Computed values

- Hg3GeO4 [P1]: r2SCANh energy of formation -0.86 eV per atom
- Rh2Y2Ge [C2/c]: DFT-r2SCAN energy of formation -0.94 eV per atom
- AlDy3S6 [Cmc21]: DFT-r2SCAN energy of formation -2.14 eV per atom
- Cu3PTe2S2 [Pmn21]: DFT-r2SCAN energy of formation -0.12 eV per atom
- KGdTe2 [R-3m]: DFT-r2SCAN energy of formation -1.65 eV per atom
- TiCrAs2 [Pmma]: DFT-r2SCAN energy of formation -0.71 eV per atom
- Ga3NiSc [Pnma]: DFT-r2SCAN energy of formation -0.55 eV per atom
- AgTlSe [Pnma]: HSE06+D3 energy of formation -0.29 eV per atom [measured: formation enthalpy -74.3 kJ/mol, or -0.2567 eV/atom (298 K, EMF)]
- VTiC2 [R-3m]: DFT-r2SCAN energy of formation -0.77 eV per atom
- SiNCl [Pca21]: DFT-HSE06 energy of formation -1.27 eV per atom
- Be2Ge2As3P [C2]: DFT-HSE06 energy of formation -0.27 eV per atom
- YPtGe [Pnma]: DFT-r2SCAN energy of formation -1.23 eV per atom